Simulation summary

We ran r2SCAN+rVV10 on Fe2RuTe3Se3 (Pmn21) and found that its formation energy is -0.28 eV/atom.

When GaGe8As (Imm2) is calculated with HSE06, the magnetic moment is 0.00 μB/atom.

When Ba3AsN (Pnma) is calculated with r2SCAN+rVV10, the density is 5.38 g/cm³, the energy above competing phases is 26 meV/atom and the cohesive energy is 3.95 eV/atom.

We ran HSE06 on NaGaGeSi2As2 (R3m) and found that its calculated band gap is 0.38 eV.

We ran HSE06 on TeO2 (Ima2) and found that its volume is 17.4 Å³/atom. In the lab, TeO2 (P41212) shows a volume of 14.66 Å³/atom (diffraction).

We ran optB86b-vdW on CsPt2S3 (R-3m) and found that its volume is 25.4 Å³/atom.

We ran r2SCAN+rVV10 on WSeS (P31m) and found that its bulk modulus is 47 GPa.

We ran r2SCAN+U on Cs2NiGeO4 (Pca21) and found that its shear modulus is 22 GPa and its Young's modulus is 60 GPa.

When ZnTi6N4 (Cmcm) is calculated with r2SCAN, the bulk modulus is 215 GPa.

We ran phonons alone in PBEsol, at 300 K on LuNi2CuZn2 (Cmmm) and found that its mean free path of electrons at 300 K is 11.3 nm.

We ran r2SCAN on PON (I41/a) and found that its mean linear thermal expansion at 300 K in the full quasi-harmonic approximation by r2SCAN is 5.2 10⁻⁶/K and its share of the positive part of the expansion at 300 K that modes with a negative Grüneisen parameter cancel, by r2SCAN is 25 %.

When vacancy-ordered double perovskite Rb2TiCl6 (Fm-3m) is calculated with r2SCAN+rVV10, the bulk modulus is 19 GPa.